First-principles data

HSE06 gives cubic CdBr2 (Fm-3m) a density of 5.387 g/cm³, a mean distance to the nearest neighbour of 3.009 Å, a lattice constant a of 6.950 Å and a mean distance from the Cd site to its 8 nearest neighbours of 3.009 Å. Experimentally, CdBr2 (R-3m) has a density of 5.19 g/cm³ (298 K).

r²SCAN+rVV10 predicts that trigonal PtRh2 (P-3m1) (on the lattice of PtPd2) has a density of states within about 0.2 eV of the Fermi level of 1.661 states/eV per atom and a mean Fermi velocity of 3.835 10⁵ m/s.

PBEsol gives tetragonal MgAs2 (I4122) (remark: doubtful) a mean electronic relative permittivity of 12.05 and a long-wavelength refractive index (mean over directions) of 3.472.

HSE06 predicts that orthorhombic Mg3ZnO4 (Pmmm) (at 16 GPa) has a calculated band gap of 5.42 eV.

PET-MAD-S 1.6 (machine-learned potential) predicts that tetragonal Ru2Al3 (I4/mmm) (-4.5% biaxial strain in the (110) plane, other dimensions held) has an energy relative to the unstrained cell of 82.80 meV/atom and a mean in-plane stress, positive in tension of -24.43 GPa.

MACE-MPA-0+D3(BJ) (machine-learned potential) predicts that tetragonal Cs4Sr4AsPBi2 (I4mm) has a volume of 42.6 Å³ per atom.

PBEsol predicts that Sc3Ru2Rh (P-3m1) has an energy of formation of -0.68 eV per atom.

PET-MAD-S 1.6 (machine-learned potential) gives Fr2ZnF5 (P4/mmm) (-2% uniaxial strain along [110]) (remark: without LO-TO splitting) a top optical phonon of 352 cm⁻¹.

PBEsol gives orthorhombic Co4ZrTaSi4 (Cmmm) (-0.8% biaxial strain in the (001) plane) a density of states within about 0.2 eV of the Fermi level of 0.464 states/eV per atom, an energy relative to the unstrained cell of 2.415 meV/atom and a mean in-plane stress, positive in tension of -3.827 GPa.

r²SCAN+D3(BJ)-ATM+SOC predicts that WTi3SSe7 (P3m1) has a density of states within about 0.4 eV of the Fermi level of 0.339 states/eV per atom.

optB88-vdW gives monoclinic MgCdHg2S4 (Pm) a mean electron mass of 0.10 electron masses.

rVV10 gives trigonal TiNb3S5Se3 (P3m1) a density of 4.749 g/cm³, a mean distance to the nearest neighbour of 2.534 Å, a lattice constant a of 3.458 Å, a lattice constant c of 24.44 Å and a mean distance from the Nb site to its 6 nearest neighbours of 2.553 Å.

LDA gives tetragonal ZrNbSn (I4/mmm) (+2% biaxial strain in the (110) plane) a volume of 21.0 Å³ per atom.

PET-OMat-S (machine-learned potential) predicts that Na2LiPSe4 (I-4) (remark: without LO-TO splitting) has a top optical phonon of 404 cm⁻¹.

PET-OMAD-S (machine-learned potential) predicts that orthorhombic BaAl2Te4 (Cccm) has a volume of 34.3 Å³ per atom. In the lab, BaAl2Te4 (P4/nbm) shows a volume of 34.77 Å³/atom (diffraction).

PBEsol predicts that full-Heusler NbFe2Ga has a shear modulus (Hill average) of 122.8 GPa, a Young's modulus (Hill average) of 314.1 GPa, an elastic constant C11 of 383.9 GPa, an elastic constant C12 of 163.1 GPa, an elastic constant C44 of 131.8 GPa and a Poisson's ratio (Hill average) of 0.279.

HSE12s+SOC gives SrYAl4 (F-43m) (+0.5% biaxial strain in the (110) plane) a volume of 22.0 Å³ per atom.

LDA gives monoclinic Mg2V2I3Br5 (Cm) (remark: not the ground state) a net moment of 0.50 μB per atom.

PBEsol gives SrCa3Ge4 (Cm) a density of states within about 0.2 eV of the Fermi level of 0.434 states/eV per atom.

r²SCAN predicts that TaNbTi2C2 (P3m1) (on the lattice of TaNbMo2C2) has a resistivity times mean free path, ρλ (along c) of 8.264 10⁻¹⁶ Ω m².

r²SCAN+SOC predicts that tetragonal SrCa3Ga2 (P4mm) has an energy of formation of -0.34 eV per atom.

r²SCAN+D3(BJ) gives zincblende BeSe a volume of 16.9 Å³ per atom.

optB86b-vdW gives tetragonal Hf4CN2 (I4/mmm) (remark: doubtful: it includes the strain energy of another functional's geometry) an energy of formation of -1.46 eV per atom.

HISS gives hexagonal Al4Pt2GaSi (P-6m2) a density of states within about 0.2 eV of the Fermi level of 0.232 states/eV per atom.